Simulation summary

orthorhombic ordered Sc₀.₅In₀.₅N in Pmn2₁, no. 31 by DFT-r2SCAN -> ρ_calc 5.22 g/cm³, cohesion energy 5.00 eV/atom
Gd2Co5B2 in R-3m by DFT-r2SCAN -> largest atom-resolved magnetic moment 7.36 Bohr magnetons, spontaneous magnetization 1.13 T, absolute DOS spin polarization at EF 58 %
CsLiCl2 in P4/nmm by optB86b-vdW -> magnetic moment 0.00 μ_B/atom
orthorhombic Rb₃RhO₃ in Cmcm, no. 63 by DFT-r2SCAN -> magnetic moment 0.57 μ_B/atom
tetragonal Cs₂Pd₃F₁₂ in P-4m2, no. 115 by DFT-r2SCAN -> ρ_calc 4.47 g/cm³, cohesion energy 3.22 eV/atom, Fermi-level density of states 0.361 per eV per atom
orthorhombic ScRu₂C₂ in Pbcm, no. 57 by DFT-r2SCAN -> magnetic moment 0.00 μ_B/atom
Zr5MnGa3 in P63/mcm by DFT-r2SCAN -> E_form -0.46 eV/atom
monoclinic LiNiO₂ (lithium nickel oxide) in C2/m, no. 12 by r2SCANh -> calculated band gap Eg 0.79 eV [expt.: LiNiO2 (R-3m): band gap = 0.4 eV (powder)]
triclinic KMnF₄ (potassium tetrafluoromanganate(III)) in P-1, no. 2 by r2SCAN+rVV10 (remark: the magnetic order is undecided) -> largest atom-resolved magnetic moment 3.19 Bohr magnetons, spontaneous magnetization 0.00 T, energy by which FM order is favored over the best competing order 0.0 meV per magnetic atom [expt.: KMnF4 (P21/c): ordered moment = 3.06 μB (for Mn, low temperature, neutron diffraction)]
Ga2ZrS4 in P3m1 by r2SCAN+rVV10 -> atomic volume 22.4 Å3/atom
monoclinic C₃N₃Cl₃ (cyanuric chloride) in C2/c, no. 15 by r2SCAN+rVV10 -> ρ_calc 2.05 g/cm³, formation energy with respect to competing phases 103 meV atom⁻¹, cohesion energy 4.65 eV/atom
trigonal RbBaAlF₆ in P3m1, no. 156 by r2SCAN+rVV10 -> atomic volume 13.8 Å3/atom
hexagonal CeIr₃B₂ in P6/mmm, no. 191 by DFT-PBE -> largest atom-resolved magnetic moment 0.56 Bohr magnetons, spontaneous magnetization 0.08 T, absolute DOS spin polarization at EF 49 %, energy by which FM order is favored over the best competing order 7 meV per magnetic atom
hexagonal Cr₂BeB₃ in P6₃/mmc, no. 194 by DFT-r2SCAN -> E_form -0.10 eV/atom
orthorhombic Nb(BF₄)F₄ in Pmmn, no. 59 by DFT-r2SCAN -> E_form -3.17 eV/atom
monoclinic BaBeSi₂O₆ in Cc, no. 9 by DFT-r2SCAN -> calculated band gap Eg 4.15 eV
tetragonal GdTe₂O₅Cl in P4/mmm, no. 123 by r2SCAN+rVV10 -> E_form -1.85 eV/atom
orthorhombic SrThO₃ (strontium thorate) in Pnma, no. 62 by DFT-r2SCAN -> atomic volume 17.0 Å3/atom
Cs4RhSbCl12 in P4/mmm by r2SCAN+rVV10 -> E_form -1.67 eV/atom
tetragonal LiNi₄CuSi₂ in P4/mmm, no. 123 by DFT-r2SCAN -> calculated band gap Eg 0.00 eV
Zr3GeO8 in I-42m by DFT-PBE -> bulk modulus 196 GPa
Ba3SrSnTeS4 in P4/nmm by DFT-r2SCAN -> ρ_calc 4.53 g/cm³, cohesion energy 4.49 eV/atom
PBr2Cl in Pnma by r2SCAN+D4 -> E_form -0.55 eV/atom
orthorhombic KSrI₃ in Pnma, no. 62 by r2SCAN+rVV10 -> atomic volume 43.5 Å3/atom
orthorhombic AgMg₂AlS₄ in Pmn2₁, no. 31 by DFT-r2SCAN -> E_form -1.29 eV/atom
monoclinic Pd₇Ga₃ in C2/m, no. 12 by DFT-PBE -> G 50.7 GPa, Young's modulus (Y) 137 GPa
tetragonal Nd₂GeS in I4₁/amd, no. 141 by r2SCAN+rVV10 -> ρ_calc 6.31 g/cm³, formation energy with respect to competing phases -15 meV atom⁻¹, Fermi-level density of states 0.19 per eV per atom
zircon-type gadolinium vanadate by DFT-r2SCAN -> ρ_calc 5.48 g/cm³, formation energy with respect to competing phases -212 meV atom⁻¹, cohesion energy 6.59 eV/atom [expt.: density = 5.48 g/cm³ (zircon, single crystal)]
CaEu2Cl6 in P-3 by DFT-r2SCAN -> ρ_calc 4.13 g/cm³, formation energy with respect to competing phases 16 meV atom⁻¹, cohesion energy 4.32 eV/atom
tetragonal TiMn₄ZnGa₂ in I4₁/amd, no. 141 by DFT-PBEsol -> atomic volume 12.5 Å3/atom
monoclinic Os₂O₅ in C2/c, no. 15 by DFT-r2SCAN -> largest atom-resolved magnetic moment 0.74 Bohr magnetons, spontaneous magnetization 0.00 T, energy by which FM order is favored over the best competing order -79 meV per magnetic atom
K2NiF4-type K₂FeF₄ by r2SCAN+rVV10 -> magnetic moment 0.00 μ_B/atom